Computed values

DFT (PBE) run on Nb2RuIrO8 (space group Cmmm), uniaxial [010] strain of +3% finished: V/N = 11.7 Å³ per atom
r2SCAN+D3(BJ) run on B2 MgAu (space group Pm-3m), at 15 GPa finished: V/N = 15.3 Å³ per atom; vs lab value: MgAu (Pm-3m) at ambient pressure: volume 17.31 Å³/atom (diffraction)
DFT (r2SCAN) run on V2AlC MAX phase (space group P63/mmc) finished: V/N = 11.8 Å³ per atom
DFT (PBEsol) run on MgSiN2 (space group R3m) finished: V/N = 10.9 Å³ per atom
DFT (PBEsol) run on MgZnO2 (space group R-3m), uniaxial [1-100] strain of +1% finished: V/N = 9.6 Å³ per atom
DFT (PBE) run on Pb2FeTaO6 (space group P4/mmm), -2% biaxial strain in the (100) plane finished: V/N = 12.8 Å³ per atom
MACE-MPA-0 (machine-learned potential) run on collinsite (Ca2MgH4P2O10), -1% (001) biaxial strain finished: V/N = 10.1 Å³ per atom; vs lab value: unstrained Ca2MgH4P2O10 (P-1): volume 9.77 Å³/atom (diffraction)
rev-vdW-DF2 run on geikielite (MgTiO3) finished: V/N = 10.5 Å³ per atom; vs lab value: volume 10.25 Å³/atom (diffraction)
DFT (PBEsol) run on HfWO5 (space group Pmm2), +1% (001) biaxial strain finished: V/N = 14.3 Å³ per atom
DFT (r2SCAN) run on W3Mo5N8 (space group C2/m) finished: V/N = 10.0 Å³ per atom
DFT (PBEsol) run on Nb4VN5 (space group P-6m2), -2% (0001) biaxial strain finished: V/N = 9.9 Å³ per atom
DFT (PBE) run on AlGa3N4 (space group Pc) finished: V/N = 11.5 Å³ per atom
DFT (LDA) run on HfWO4 (space group Pc), +0.5% biaxial strain in the (001) plane finished: V/N = 10.6 Å³ per atom
RPBE run on Co3InN (space group Pm-3m), +1% uniaxial strain along [111] finished: V/N = 11.7 Å³ per atom
DFT (r2SCAN) run on elpasolite Rb2KInF6 finished: V/N = 19.0 Å³ per atom; vs lab value: volume 18.78 Å³/atom (298 K, diffraction)
MACE-MPA-0 (machine-learned potential) run on CuZrN2 (space group R-3m) finished: V/N = 11.0 Å³ per atom
DFT (PBE) run on RuCo11 (space group Pmm2) finished: V/N = 11.2 Å³ per atom
PBEsol+U run on CrRuO3 (space group R3c) (remark: not the ground state) finished: V/N = 10.1 Å³ per atom
PET-OMat-S (machine-learned potential) run on BaFe2HfO6 (space group P4/mmm) finished: V/N = 12.0 Å³ per atom
WC run on In6GaSbAs6 (space group R3m), at 1 GPa finished: V/N = 28.3 Å³ per atom
DFT (PBE) run on TaVSe5 (space group Pm) finished: V/N = 33.1 Å³ per atom
CHGNet 0.3.0 (machine-learned potential) run on ScTaO4 (space group P-4m2), at 8 GPa finished: V/N = 10.4 Å³ per atom
PET-OMAD-S (machine-learned potential) run on C16 Zr2Ni, +2% (001) biaxial strain finished: V/N = 18.0 Å³ per atom; vs lab value: unstrained Zr2Ni (I4/mcm): volume 18.47 Å³/atom (diffraction)
DFT (PBEsol) run on CdCoSe2 (space group Cm) finished: V/N = 23.2 Å³ per atom